With DFT (PBEsol), we obtain for a molybdenum-on-niobium substitution (Mo_Nb) in Cr3Si-type triniobium aluminide (site fraction 1/24) a density of states N(E) averaged over approximately EF ± 0.4 eV of 1.241 states/eV per atom.

Calculations on the (100) surface of Ti2Mo2CN [I-4m2] (6.4 Å film) with DFT (PBE) yield a surface energy σ of 1.93 J/m2.

Calculations on a 2D form of Ge2SSe [Pmc2_1, No. 26] (2 layers thick) with HSE06@PBE yield a calculated Eg (direct) of 1.838 eV. Experiment gives bulk Ge2SSe (alloy, Pnma) a smallest direct gap of 1.38 eV (polarised absorption and photoreflectance).

Calculations on a (11-20)-oriented Ti2PBr surface [P-6m2, No. 187] (thickness t = 8.4 Å) with SevenNet-l3i5 (machine-learned potential) yield a surface energy σ of 0.88 J/m2.

Calculations on Ta2CrSi6 [C222, No. 21] with DFT (PBEsol) yield a lattice parameter a of 4.616 Å, a length of lattice vector b of 8.161 Å, a lattice parameter c of 6.454 Å, a mass density of 7.956 g/cc, a mean nearest-neighbour distance of 2.499 Å and a closest atom–atom distance of 2.480 Å.

Calculations on a sulfur-on-arsenic substitution (S_As) (site 5 of 6) in InGa4AlAs6 [P3m1, No. 156] (16.7% S substitution) with DFT (PBE) yield a calculated E_LUMO − E_HOMO of 0.000 eV.

With DFT (PBEsol), we obtain for a (0 0 1)-oriented potassium chloride surface (thickness t = 9.4 Å) a calculated bandgap of 5.02 eV. In the lab, bulk KCl (Fm-3m) shows an optical gap of 7.8 eV (lowest absorption peak).

With DFT-LDA, we obtain for neutral antisite selenium on the germanium sublattice (Se_Ge) in Sn2GeSSe5 [P1, No. 1] (36-atom supercell, elemental reference states) a formation energy E_f of 0.69 eV.

With PBEsol+D3(BJ), we obtain for Cd2TeS [P-4m2, No. 115] a harmonic average of the effective mass of holes over crystal directions of 0.184 m₀, a shear modulus (VRH average) of 13.33 GPa, a VRH-averaged elastic modulus E of 36.92 GPa, a CdTe–CdS mixing energy (F-43m endmembers as reference) of 34.61 meV atom⁻¹, a VRH Poisson's ratio of 0.385 and a longitudinal acoustic velocity (polycrystalline average) of 3.583 km/s.

With DFT (r2SCAN), we obtain for a (1 0 0)-oriented TiWO5 surface [Pmn2_1, No. 31] (thickness t = 5.7 Å) a surface energy σ of 0.73 J/m2.

With MACE-MPA-0 (machine-learned potential), we obtain for a neutral niobium vacancy (V_Nb) in TaNb2N3 [P-6m2, No. 187] (24-atom supercell, elemental reference states) a formation energy E_f of 2.51 eV.

Calculations on a (11-20)-oriented ZrSiC2 surface [P6_3mc, No. 186] (thickness t = 6.6 Å) with optB88-vdW yield a calculated bandgap of 0.70 eV.

With DFT (PBEsol), we obtain for a neutral O vacancy (next to 4 Mg and 2 Zn) in Mg2CdZnO4 [P4/mmm] (32-atom cell) a calculated max. energy gap near EF of 1.344 eV and a calculated E_LUMO − E_HOMO of 1.344 eV.

Calculations on GaSb [Pa-3] with DFT-LDA yield a density of states N(E) averaged over approximately EF ± 0.4 eV of 0.202 states/eV per atom.

Calculations on TiNb2Al9 [C2/m, No. 12] with DFT-LDA yield a closest atom–atom distance of 2.660 Å.

With DFT (PBEsol), we obtain for a neutral germanium vacancy (V_Ge) in a sheet of GeBi2Te4 (in-plane strain εxx = εyy = +1%, 28 atoms per cell) a vertical height h between the lowest and highest atoms of 10.89 Å, an avg. 1NN radial relaxation around the defect (+ outward, − inward) of -0.198 Å and a maximum host-atom displacement of 0.218 Å.